compound & space group & case & theory & remark & maximum zone-center phonon frequency (no LO-TO splitting) [cm-1] & experiment \\
\hline
NiAs-type MnSe & P6$_3$/mmc, No. 194 & - & DFT (LDA) & without LO-TO splitting & 198 & - \\
α-WO$_3$ & P4/nmm, No. 129 & -3% isotropic strain within the (110) plane & DFT-PBEsol & without LO-TO splitting & 1139 & - \\
ScAsSe2Te & - & sheet & PET-OMat-S (machine-learned potential) & without LO-TO splitting & 274 & - \\
orthorhombic TiTaN & Cmmm, No. 65 & - & PET-OMat-S (machine-learned potential) & without LO-TO splitting & 685 & - \\
tetragonal SrPbSn$_2$Se$_6$ & P4/mmm, No. 123 & - & PET-OMat-S (machine-learned potential) & without LO-TO splitting & 202 & - \\
In3Ga & Cmmm & at 4 GPa & DFT-PBEsol & without LO-TO splitting & 146 & - \\
CsCl-type SiRu & Pm$\bar{3}$m, No. 221 & +1.6% isotropic strain within the (001) plane & AM05 & without LO-TO splitting & 229 & - \\
HfSSe & - & sheet & MACE-MPA-0 (machine-learned potential) & without LO-TO splitting & 291 & - \\
tetragonal TiWRuAg & P4mm, No. 99 & - & DFT-PBE & without LO-TO splitting & 250 & - \\
trigonal Sc$_2$Ge$_2$Te$_5$ & P$\bar{3}$m1, No. 164 & biaxially strained by -3% in the (0001) plane, cell otherwise fixed & rVV10 & without LO-TO splitting & 246 & - \\
rhombohedral NiAl & R$\bar{3}$m, No. 166 & -0.8% isotropic strain within the (0001) plane & PET-OMat-S (machine-learned potential) & without LO-TO splitting & 341 & - \\
cubic BaZrO3 & Pm-3m & - & DFT-PBEsol & without LO-TO splitting & 508 & highest zone-centre phonon 516 cm⁻¹ (cubic perovskite, single crystal, infrared reflectivity with Kramers-Kronig analysis) \\